Simulation summary

## Be$_{4}$CdS$_{5}$ (space group I-4m2)
GGA-PBEsol results
lowest zone-center optical phonon frequency (negative if imaginary): 63.82 cm^-1

## FeAs (space group F-43m)
GGA-PBE results
V/N: 18 Å³ per atom
measured: FeAs (Pnma): volume 13.81 Å³/atom (diffraction)

## La$_{3}$FeAl$_{2}$O$_{9}$ (space group P4/mmm), +2.4% biaxial strain in the (001) plane
WC results
theoretical bandgap energy: 0.0 eV

## HfZrCN (space group R3m), -1.5% biaxial strain in the (0001) plane
GGA-PBEsol results
V/N: 12 Å³ per atom

## YbReMnSb$_{2}$ (space group P3m1), -0.75% uniaxial strain along [0001]
GGA-PBE results
V/N: 23 Å³ per atom

## Mg$_{2}$CaHgO$_{4}$ (space group R3m), at 20 GPa
vdW-DF results
theoretical smallest direct gap: 1.995 eV

## TaNb$_{5}$N$_{6}$ (space group P-6m2)
GGA-PBE results
V/N: 11 Å³ per atom

## monoclinic indium germanate, +2% uniaxial strain along [010]
GGA-PBEsol results
maximum distance from In to its first-shell neighbors: 2.207 angstrom
mean ε$_{trans}$: -0.688 %

## Cd5HgS2Se4 (space group P3m1)
r2SCAN+D3(BJ) results
m$_{e}$*: 0.08 m_e

## Ga5Al3Se8 (space group P3m1), -1% biaxial strain in the (0001) plane
r2SCAN+D3(BJ) results
lattice parameter a: 3.712 angstrom
cell length c: 32.55 angstrom
mass density: 4.537 g/cm^3
mean NN distance: 2.438 angstrom
minimum first-shell distance around Al: 2.429 angstrom
maximum distance from Al to its first-shell neighbors: 2.483 angstrom

## ZnHgSSe (space group R3m), +1% biaxial strain in the (0001) plane
GGA-PBEsol results
out-of-plane strain normal to (0001): -0.796 %

## GeSi$_{2}$O$_{6}$ (space group C2), -1.5% uniaxial strain along [001]
GGA-PBE results
V/N: 14 Å³ per atom

## Pb$_{4}$S$_{2}$SeTe (space group Pm), +0.75% biaxial strain in the (100) plane
rev-vdW-DF2 results
m$_{e}$*: 0.28 m_e

## VW$_{3}$ (space group Cmmm)
PET-OMAD-S (machine-learned potential) results
lowest zone-center optical phonon frequency (negative if imaginary): 91.98 cm^-1

## ScInN$_{2}$ (space group P4/nmm)
PET-OMAD-S (machine-learned potential) results
bulk modulus B: 183 GPa

## rock-salt germanium selenide (space group Fm-3m)
WC results
formation energy: -0.2 eV per atom
measured: GeSe (Pnma): formation enthalpy -0.261 eV/atom (298.15 K, fluorine combustion calorimetry)

## ZrTaW$_{4}$N$_{6}$ (space group P3m1), +1% biaxial strain in the (0001) plane
MACE-MPA-0 (machine-learned potential) results
V/N: 11 Å³ per atom

## Ti2HfCN2 (space group I4/mmm)
GGA-PBEsol results
bulk modulus B: 276 GPa

## γ-Ca2SiO4 (space group Pnma), -4.5% biaxial strain in the (001) plane, other dimensions held
GGA-PBEsol results
theoretical bandgap energy: 4.5 eV

## wurtzite MgO (space group P63mc), at 4.5 GPa
SCAN results
harmonic average of the effective mass of holes over crystal directions: 0.908 m_e

## SnSi$_{3}$C$_{4}$ (space group Amm2)
GGA-PBEsol results
remark: without LO-TO splitting
highest optical phonon frequency at Γ: 834 cm^-1

## Na2Bi2S3Se (space group Imm2)
GGA-PBE results
formation energy: -0.7 eV per atom

## NiV$_{2}$S$_{4}$ (space group C2/m)
DFT-LDA results
remark: doubtful: it includes the strain energy of another functional's geometry
formation energy: -1.0 eV per atom

## ErYAg$_{6}$ (space group R-3m)
GGA-PBEsol results
V/N: 20 Å³ per atom